First-principles data

1. monoclinic ZrS₂ (zirconium(IV) sulfide) (space group P2₁/c): B3PW91 calculated bandgap energy 1.90 eV; vs measured: ZrS2 (P-3m1): band gap 1.68 eV (n-type)
2. zinc-blende boron phosphide, +2% uniaxial strain parallel to [110]: HSE06 calculated bandgap energy 1.78 eV; vs measured: unstrained BP (F-43m): band gap 2.0 eV (298 K)
3. tetragonal As₂Ga₄PSb (space group I4̄): r2SCAN calculated bandgap energy 0.83 eV
4. cubic BaCl₈Sr₃ (space group Pm3̄m): r2SCAN50 calculated bandgap energy 9.32 eV
5. hexagonal Mg₃O₄Zn (space group P6̄m2), under biaxial strain of +0.75% in the (0001) plane: DSH calculated bandgap energy 5.74 eV
6. monoclinic AlNb (space group C2/m): HSE06 calculated bandgap energy 0.00 eV
7. orthorhombic PbS₂ (lead(IV) sulfide) (space group Pnnm), keeping the PbSe₂ lattice: LC-ωPBE calculated bandgap energy 5.97 eV
8. orthorhombic BGaNP (space group Pmc2₁), -1.2% uniaxial strain parallel to [100]: evGW0@r2SCAN calculated bandgap energy 1.48 eV
9. rhombohedral BeSeTeZn (space group R3m), uniaxial [11̄00] strain of +4.5%, laterally clamped: HSE06 calculated bandgap energy 2.11 eV
10. tetragonal BiLaO₄ (space group I4₁/a): HSE06 calculated bandgap energy 2.74 eV
11. monoclinic GeSi₃ (space group C2/m): LDA calculated bandgap energy 0.40 eV
12. Sc2NbVO7 (space group Cm): HSE06 calculated bandgap energy 3.03 eV
13. orthorhombic GaIn₃P₄ (space group Pmm2), keeping the In₃GaAs₄ lattice: HISS+SOC calculated bandgap energy 1.20 eV; vs measured: In0.75Ga0.25P (P63mc): band gap 1.6 eV (nanostructure, 10 K, photoluminescence assigned to band-to-band emission)
14. Sr2Ca2SbBiO (space group I4mm): HSE06 calculated bandgap energy 1.41 eV
15. cubic PdSrZn₄ (space group F4̄3m): LDA calculated bandgap energy 0.00 eV
16. GaAlO2 (space group R-3m), -2.4% uniaxial strain along [1-100]: AM05 calculated bandgap energy 0.00 eV